Simulation summary

## SrCaSTe (space group No. 160), -1% uniaxial deformation along [0001]
MACE-MPA-0 (machine-learned potential) results
V/N: 30.0 Å³ per atom

## AgMo3 (space group Pm-3m)
DFT (LDA) results
V/N: 15.0 Å³ per atom

## zinc-blende InSb (space group F-43m)
MACE-MPA-0+D3(BJ) (machine-learned potential) results
V/N: 34.8 Å³ per atom
observed: volume = 33.98 Å³/atom (diffraction)

## cubic BaTiO3 (space group Pm-3m), +1% biaxial strain in the (111) plane
MACE-MPA-0+D3(BJ) (machine-learned potential) results
V/N: 13.0 Å³ per atom
observed: unstrained BaTiO3 (Pm-3m): volume = 12.86 Å³/atom (diffraction)

## BiNbC2 (space group No. 186), under 1 GPa pressure
PBE+D3(BJ) results
V/N: 18.1 Å³ per atom

## hexagonal MoP
DFT-PBE results
V/N: 14.7 Å³ per atom
observed: volume = 14.35 Å³/atom (diffraction)

## SrAl2ZrO6 (space group No. 155)
rigid-ion Morse (force field) results
V/N: 10.4 Å³ per atom

## K6ZnSe4 (space group No. 186), under 0.5 GPa pressure
DFT (r2SCAN) results
V/N: 31.6 Å³ per atom

## PdNi3Ge2Si2 (space group No. 6), (001) in-plane biaxial strain of -2%
PET-MAD-S 1.6 (machine-learned potential) results
V/N: 13.1 Å³ per atom

## La8O8STe3 (space group P4/mmm)
MACE-MPA-0 (machine-learned potential) results
V/N: 21.6 Å³ per atom

## Sc4GaN5 (space group No. 166)
PET-MAD-S 1.6 (machine-learned potential) results
V/N: 10.9 Å³ per atom

## GdFeO3-type BiNiO3
DFT (LDA) results
V/N: 10.7 Å³ per atom

## wurtzite InN (space group No. 186), (11-20) in-plane biaxial strain of -1%
DFT-PBEsol results
V/N: 15.3 Å³ per atom
observed: unstrained InN (P63mc): volume = 15.39 Å³/atom (diffraction)

## V13MnCo12 (space group No. 166)
DFT-PBE results
V/N: 11.8 Å³ per atom

## SbFeO3 (space group No. 161), (0001) in-plane biaxial strain of +1%
DFT-PBEsol results
V/N: 12.6 Å³ per atom

## InPO4 (space group No. 62), -1.2% uniaxial deformation along [010]
PET-OMAD-S (machine-learned potential) results
V/N: 12.4 Å³ per atom
observed: unstrained InPO4 (Cmcm): volume = 11.75 Å³/atom (diffraction)

## CoAl4 (space group No. 12), under 10 GPa pressure
rev-vdW-DF2 results
V/N: 13.3 Å³ per atom

## hcp Zn, under 10 GPa pressure
DFT-PBE results
V/N: 13.7 Å³ per atom
observed: Zn (P63/mmc) at ambient pressure: volume = 15.21 Å³/atom (diffraction)

## Mn2SnS4 (space group Cmmm), +2.4% biaxial strain in the (001) plane
PET-OMat-S (machine-learned potential) results
V/N: 20.9 Å³ per atom

## MoWN2 (space group No. 123)
PET-OMat-S (machine-learned potential) results
V/N: 10.3 Å³ per atom

## TiO2(B) (space group C2/m)
PET-OMat-S (machine-learned potential) results
V/N: 12.2 Å³ per atom
observed: TiO2 (P42/mnm): volume = 10.39 Å³/atom (300 K, diffraction)

## Cd2SSe (space group No. 115), +1% uniaxial deformation along [100]
Stillinger-Weber (force field) results
V/N: 26.4 Å³ per atom

## W (space group Im-3m)
DFT (r2SCAN) results
V/N: 15.9 Å³ per atom
observed: volume = 15.85 Å³/atom (298 K, diffraction)

## Ba2SrTi3O9 (space group Pmm2), +1% uniaxial strain along [010]
rigid-ion Morse (force field) results
remark: doubtful
V/N: 12.6 Å³ per atom

## LiNbO3-type ZnGeO3
rigid-ion Morse (force field) results
V/N: 9.4 Å³ per atom

## Sm4Co2Cd3P6 (space group No. 63)
DFT-PBE results
V/N: 20.5 Å³ per atom

## Zr6BSnSi (space group No. 174)
DFT-PBEsol results
V/N: 19.2 Å³ per atom

## CsRbAgSbCl6 (space group No. 216)
DFT (r2SCAN) results
V/N: 30.2 Å³ per atom

## PbSrSn2O6 (space group No. 121)
DFT (r2SCAN) results
V/N: 13.4 Å³ per atom

## Ga3PAs2 (space group Cm), +2% uniaxial strain along [010]
MACE-MPA-0 (machine-learned potential) results
V/N: 22.9 Å³ per atom

## Ba2InTaO6 (space group No. 123)
DFT-PBE results
V/N: 14.9 Å³ per atom

## Ga8P5As2Sb (space group No. 160)
DFT-PBEsol results
V/N: 21.7 Å³ per atom